{"formula": "TiSn₃Se₈", "sg": "No. 166", "case": "lattice fixed to that of TiSn₃S₈", "xc": "DFT (PBEsol)", "density of states within about 0.4 eV of the Fermi level [states/eV per atom]": 0.391}
{"formula": "ordered FeGe₀.₅Si₀.₅", "sg": "No. 187", "case": "under biaxial strain of +3% in the (0001) plane", "measured": "unstrained FeGe0.5Si0.5 (alloy, P213): saturation moment per atom 0.1 μB (polycrystal, spontaneous moment)", "xc": "AM05", "net moment [μB per atom]": 0.52}
{"formula": "niobium pentoxide", "sg": "No. 10", "measured": "band gap 3.1 eV (monoclinic, powder, diffuse reflectance spectroscopy)", "xc": "HSE06@PBE", "calculated band gap [eV]": 3.58}
{"formula": "CdBi₂O₆", "sg": "No. 12", "xc": "DFT (PBEsol)", "mean distance from the Bi site to its 4 nearest neighbours [Å]": 2.095}
{"formula": "Fe₂IrAl", "sg": "No. 123", "xc": "r2SCAN meta-GGA", "net moment [μB per atom]": 1.20}
{"formula": "BiAsSe₄", "sg": "No. 88", "xc": "SevenNet-l3i5 (machine-learned potential)", "energy of formation [eV per atom]": -0.04}
{"formula": "Ti₂SnO₆", "sg": "No. 21", "xc": "DFT (PBEsol)", "lattice constant a [Å]": 5.736, "lattice constant b [Å]": 10.24, "lattice constant c [Å]": 6.388, "density [g/cm³]": 2.748, "mean distance to the nearest neighbour [Å]": 1.816}
{"formula": "GaBP₂", "sg": "No. 115", "case": "P = 10 GPa", "xc": "HSE06 hybrid DFT", "remark": "doubtful: the step to a band edge, which was taken from another method's bands, may not hold here", "calculated band gap [eV]": 0.75}
{"formula": "Y₃AlO₆", "sg": "No. 146", "case": "-1.2% [112̄0] uniaxial strain", "xc": "PET-MAD-S 1.6 (machine-learned potential)", "energy relative to the unstrained cell [meV/atom]": 1.169, "uniaxial stress, positive in tension [GPa]": -2.414}
{"formula": "La₂Pt₃Pd₃", "sg": "No. 115", "case": "under biaxial strain of -2% in the (100) plane", "xc": "DFT-LDA", "volume [Å³ per atom]": 17.4}
{"formula": "VC", "sg": "P-6m2", "case": "+2% biaxial strain in the (0001) plane", "xc": "DFT (PBE)", "net moment [μB per atom]": 0.31}
{"formula": "CrNbSe₄", "case": "2D sheet", "xc": "DFT-LDA", "work function [eV]": 5.32}